Computed values

Mg2CdHgS2Se2 (space group Pmm2), +1.5% biaxial strain in the (010) plane by DFT-PBEsol => calculated E_g 1.10 eV
trigonal Ga2Hf3N2Nb (space group P3m1, no. 156) by HISS => volume 14.9 Å³ per atom
orthorhombic As4Ga2In3P (space group Imm2, no. 44) by DFT (r2SCAN) (remark: without LO-TO splitting) => ω_max(Γ) 327 cm⁻¹
trigonal CdO6SnTe (space group P312, no. 149) by DFT (r2SCAN) => lowest Γ-point phonon frequency excluding acoustic modes (imaginary reported as negative) 111.9 cm⁻¹
RhGaS (space group Pmn21) by DFT (r2SCAN) (remark: doubtful) => harmonic mean of the directional hole effective masses 0.443 m₀
BN (space group F-43m) by HSE06+BSE => refractive index at 589 nm including excitonic effects 2.106; vs observed: refractive index = 2.1 (zincblende)
tetragonal CuTi3Zn2 (space group P4/mmm, no. 123) by MACE-MPA-0 (machine-learned potential) => volume 15.3 Å³ per atom
trigonal Ag2BaP2Sr (space group P-3m1, no. 164), -1.2% (0001) biaxial strain by PET-MAD-S 1.6 (machine-learned potential) => lowest Γ-point phonon frequency excluding acoustic modes (imaginary reported as negative) 77.07 cm⁻¹
hexagonal Be2Ta (space group P6/mmm, no. 191) by hybrid DFT (HSE06) => calculated E_g 0.00 eV
triclinic AsGa4In2NP4 (space group P1, no. 1), +1% (100) biaxial strain by DFT (r2SCAN) => lowest Γ-point phonon frequency excluding acoustic modes (imaginary reported as negative) 69.45 cm⁻¹
monoclinic AsBi2Ca4Cd2Sb (space group Cm, no. 8) by DFT (r2SCAN) => lowest Γ-point phonon frequency excluding acoustic modes (imaginary reported as negative) 45.17 cm⁻¹
rhombohedral BiKSTe (space group R3m, no. 160) by DFT (LDA) => CBM effective mass 0.15 m₀
orthorhombic MgNOSc (space group Pmma, no. 51) by DFT (r2SCAN) => formation energy from the elements -2.42 eV/atom
rhombohedral BaTiO3 (space group R3m), +1% uniaxial strain along [11-20] by rigid-ion Morse (force field) (remark: doubtful) => volume 12.9 Å³ per atom; vs observed: unstrained BaTiO3 (R3m): volume = 12.83 Å³/atom (diffraction)
rhombohedral AlGa3P2Sb2 (space group R3m, no. 160), uniaxially strained by +1.2% along [11-20] by DFT (r2SCAN) => mean lateral strain ε_lat -0.317 %
SrPtCuZn (space group R3m) by DFT (r2SCAN) => ρ_ab (phonon-limited, 300 K) 9.600 μΩ-cm, e-ph resistivity at 300 K (I ∥ c) 49.82 μΩ-cm, electron-phonon coupling strength λ 0.291, 300 K electron mean free path 12.86 nm